DFT results

crystal  space group  measured  method  result
Cu2HfGa  P63/mmc  -  r2SCAN  calculated band gap 0.0 eV
HfPd  Cmcm  formation enthalpy -134.8 kJ/mol (high-temperature mixing calorimetry at 1400 K)  r2SCAN  ΔE$_f$ -0.7 eV/atom
YBO$_3$  Cmcm  -  HSE06  HSE06 lattice thermal conductivity in the a direction at room temperature from the phonon BTE 5.91 W/m-K; κ$_L$ along b at room temperature (BTE, HSE06) 6.62 W/m-K; lattice part of the thermal conductivity parallel to c at room temperature (Boltzmann transport theory, HSE06 hybrid DFT) 9.23 W/m-K; thermal-conductivity-weighted median phonon mean free path at room temperature from HSE06 BTE calculations 56.9 nm; directionally averaged lattice thermal conductivity κ$_L$ of the isotopically pure crystal at room temperature from the HSE06 phonon BTE 7.28 W/m-K; relative weight of the four-phonon channel in the scattering of phonons that carry heat, from HSE06-based Boltzmann transport at room temperature 4.5 %
Rb3Ga2As2  Immm  -  r2SCAN  photon-energy span of the optically clear window above the lowest-lying plasmon mode 1.06 eV; photon-energy span of the hyperbolic band 0.38 eV; chroma in the L*a*b* color space 3; color coordinate L* 60; CIELAB red–green component 3; CIELAB b* 0.0
Ba2SrTeO6  R-3  -  r2SCAN with the gap of HSE06, with independent particles  thin-film extinction coefficient (k) at λ = 193 nm 0.16; film n at 193 nm 2.40
Ba$_2$Si$_5$N$_8$  Pmn2$_1$  -  r2SCAN  ion-clamped dielectric constant 4.61; wavenumber of the softest optical phonon 81 cm-1; highest zone-centre vibrational frequency including the LO shift 1169 cm-1; dielectric factor 1/ε∞ − 1/ε0 in the Fröhlich coupling 0.1301
Sc$_4$Ti$_3$O$_{12}$  P$\bar{1}$  -  r2SCAN  max. principal κ$_L$ (300 K, BTE, r2SCAN) 3.96 W/m-K
C15 MgZn2  Fd-3m  -  r2SCAN, with independent particles  thin-film extinction coefficient (k) at λ = 193 nm 1.79; film n at 193 nm 0.24; absorber thickness for OD = 3 at λ = 193 nm 68 nm
Zr$_{10}$C$_9$  C2/c  -  r2SCAN  ΔE$_f$ -1.0 eV/atom
Ta$_2$BC  Cmcm  -  Ziman's formula (on r2SCAN's electron-phonon coupling, with PBEsol's spin-orbit correction)  relative increase in electron-phonon resistivity with temperature at room temperature in r²SCAN (spin-orbit correction included, if any) 0.395 % per K
Ca3Ga2N4  C2/c  -  first-order quasi-harmonic phonons in HSE06 (with r2SCAN's k-mesh correction)  mean atomic volume at room temperature from the HSE06 hybrid functional with lattice vibrations included 13.83 Å^3/atom; absolute ratio of negative- to positive-Grüneisen mode contributions to thermal expansion at room temperature (HSE06) 0.00 %
ordered PbTe$_{0.5}$Se$_{0.5}$  R$\bar{3}$m  PbTe0.5Se0.5 (alloy, Fm-3m): band gap 0.3 eV (300 K, optical gap)  HSE06  calculated band gap 0.9 eV
SrMg$_3$SiN$_4$  I4$_1$/a  -  HSE06  total magnetic moment per atom 0.0 Bohr magnetons per atom
monoclinic RbTaO$_3$  C2/m  -  r2SCAN  ρ$_{calc}$ 6.26 g cm⁻³; crystal binding energy relative to isolated atoms 6.27 eV/atom
Ti3NbC  C2/m  -  anisotropic Eliashberg theory in r2SCAN  superconducting transition temperature from anisotropic Eliashberg theory in r2SCAN, including any correction for spin-orbit coupling 4.7 K
BaPbCl$_2$F$_2$  P4/nmm  -  HSE06  calculated direct band gap 5.49 eV
Ba$_3$Ru$_2$O$_7$  I4/mmm  -  r2SCAN  ρ$_{calc}$ 6.99 g cm⁻³; energy above the lowest-energy combination of other phases 10 meV per atom; crystal binding energy relative to isolated atoms 5.41 eV/atom; electronic DOS g(E$_F$) 0.17 per eV per atom
K$_4$OsO$_5$ (001) surface  C2  -  r2SCAN  valence band maximum below the vacuum level 1.3 eV
Zr$_2$AlSi  Amm2  -  r2SCAN  phonon-limited resistivity at room temperature along the most conductive direction (r2SCAN) 13.81 uOhm cm
Ba$_2$CaMoO$_6$  I4/m  -  r2SCAN  ρ$_{calc}$ 5.70 g cm⁻³; crystal binding energy relative to isolated atoms 5.83 eV/atom
Cu$_4$Au$_3$Al  Immm  -  r2SCAN  mean interband contribution to Im ε between 800 and 2500 nm 54.6; mean absorption cross section per unit volume of a small sphere in water at wavelengths from 700 to 1350 nm 1.5 μm² per μm³; mean absorption cross section per unit volume of a small sphere in water at wavelengths from 400 to 700 nm 25.4 μm² per μm³
Ta$_2$WOs  Fm$\bar{3}$m  -  PBEsol  logarithmically averaged phonon energy ħω_log including SOC 18.4 meV; λ⟨ω²⟩ with SOC 66 meV²
AgCu2PS4  Pmn21  -  r2SCAN  hydrostatic piezoelectric charge coefficient 0.3 pC/N; minimum principal piezoelectric strain coefficient for a field along the polar axis -2.54 pC/N; largest shear piezoelectric strain constant 5.6 pC/N; maximum thickness-shear electromechanical coupling coefficient k² 1.3 %
RbMo3Br7  Cc  -  r2SCAN+U+rVV10  calculated band gap 2.9 eV